First-principles data

r²SCAN predicts that U2NpN6 (C2/m) has a mean Bader basin volume (U) of 14.2 Å³, a mean Bader basin volume (Np) of 14.2 Å³ and a mean Bader basin volume (N) of 11.2 Å³.

r²SCAN predicts that LaRhIrSnP (P4/nmm) has an interband ε2 (0.5 eV) of 20, an interband ε2 (0.75 eV) of 34, an interband ε2 (1 eV) of 23, an interband ε2 (1.25 eV) of 21, an interband ε2 (1.5 eV) of 21 and an interband ε2 (2 eV) of 14.

r²SCAN+U gives MgMnO2 (R-3m) a bulk modulus of 163 GPa.

r²SCAN+U predicts that Na2CoU2(C2O4)6·4H2O (P-1) has a nearest neighbours (H–O) of 0.97 Å, a nearest neighbours (C–O) of 1.23 Å, a nearest neighbours (Co–O) of 2.08 Å, a nearest neighbours (Na–O) of 2.32 Å and a nearest neighbours (U–O) of 2.37 Å.

r²SCAN gives CsRb2PuF6 (P2_1/c) a distance to the next valence band of its spin of 0.00 eV.

r²SCAN predicts that Y4AuCSb (Cmcm) has a reflectance (450 nm) of 40 %, a reflectance (550 nm) of 42 %, a reflectance (633 nm) of 40 % and a reflectance (650 nm) of 40 %.

r²SCAN gives BaTiS3 (Cmc21) a mean Bader charge (Ba) of 1.57 e, a mean Bader charge (Ti) of 1.82 e and a mean Bader charge (S) of -1.13 e.

r²SCAN predicts that Li5NpN4 (Immm) has an energy above hull of 69 meV/atom, a cohesive energy of 3.97 eV/atom, a density of 5.09 g/cm³ and a formation energy with spin-orbit coupling of -0.861 eV/atom.

r²SCAN gives Sr5NbN5 (Pbcm) an electron mass (along b) of 0.37 m_e, an electron mass (along c) of 0.45 m_e and an electron mass (along a) of 0.48 m_e.

r²SCAN+U predicts that Na-ordered P2-NaCo2O4 has a distance to the next valence band of its spin of 0.00 eV.

r²SCAN gives NbGaAl (Cmcm) a colour CIELAB (L*) of 74, a colour CIELAB (a*) of 1, a colour CIELAB (b*) of 2 and a colour CIELAB (C*) of 2.

r²SCAN+rVV10 gives Y2InTe4 (Fd-3m) an interband ε2 (0.5 eV) of 0.74, an interband ε2 (0.75 eV) of 0.10, an interband ε2 (1 eV) of 3.7, an interband ε2 (1.25 eV) of 4.5, an interband ε2 (1.5 eV) of 2.7 and an interband ε2 (2 eV) of 2.7.

r²SCAN+rVV10 gives Zn4MnTe4Se (I-4) an elastic constant (C16) of 7.7 GPa.

r²SCAN+U shifted to the HSE06 gap gives Bi6CoO8(SO4)2 (C2) a refractive index at 589 nm (at 7° from a) of 2.07, a refractive index at 589 nm (along b) of 2.13 and a refractive index at 589 nm (nearly perpendicular to the ab plane) of 2.18.

r²SCAN + SOC gives Cs3H2I (P-3m1) a valence spin splitting of 0.00 meV, a valence spin splitting coefficient α of 0.00 eV Å, a conduction spin splitting of 0.00 meV and a conduction spin splitting coefficient α of 0.00 eV Å.

r²SCAN predicts that PrTi2Al20 (Fd-3m) has a volume of 17.0 Å³ per atom. In experiments on it, the volume is 17.35 Å³/atom (298 K, diffraction).

r²SCAN+rVV10 predicts that Li2BaTiSe4 (I-42m) has a quadrupole coupling size (Ba) of 13.8 MHz, a highest NQR line (Ba) of 6.89 MHz, a field gradient Vzz (Ti) of -0.31 ×10²¹ V/m², a field gradient's asymmetry (Ti) of 0.00, a quadrupole coupling size (Ti) of 1.84 MHz and a highest NQR line (Ti) of 0.393 MHz.

r²SCAN gives Co2Ni9Zn (P4/mmm) a states at the Fermi level per eV per atom of its element (Co 3d) of 1.00, a states at the Fermi level per eV per atom of its element (Ni 3d) of 0.64 and a states at the Fermi level per eV per atom of its element (Zn 3d) of 0.014.

r²SCAN gives ScZrRuRh (P4mm) a states at the Fermi level per eV per atom of its element (Sc 3d) of 0.24, a states at the Fermi level per eV per atom of its element (Zr 4d) of 0.30, a states at the Fermi level per eV per atom of its element (Ru 4d) of 0.12 and a states at the Fermi level per eV per atom of its element (Rh 4d) of 0.32.

r²SCAN+U gives Cu2Mn3O8 (C2) an energy above hull of 32 meV/atom and a density of 5.29 g/cm³. When Cu2Mn3O8 (monoclinic, C2/m) is measured, the density is 5.23 g/cm³ (single crystal, directly measured density, not X-ray).

r²SCAN+U+rVV10 predicts that Tl2VI4Br2 (C2/m) has a volume of 33.8 Å³ per atom.

r²SCAN gives Mg2PdAu5 (Pbam) a field gradient Vzz (Mg) of -0.08 ×10²¹ V/m², a field gradient's asymmetry (Mg) of 0.96, a quadrupole coupling size (Mg) of 0.395 MHz, a highest NQR line (Mg) of 0.105 MHz, a field gradient Vzz (Pd) of -4.35 ×10²¹ V/m² and a field gradient's asymmetry (Pd) of 0.06.

r²SCAN gives La2TeO5 (P2_1/c) an elastic constant (C46) of -3.4 GPa.

r²SCAN predicts that K2SrV4O12 (P4/nbm) has a nearest neighbours (V–O) of 1.64 Å, a nearest neighbours (Sr–O) of 2.60 Å and a nearest neighbours (K–O) of 2.71 Å.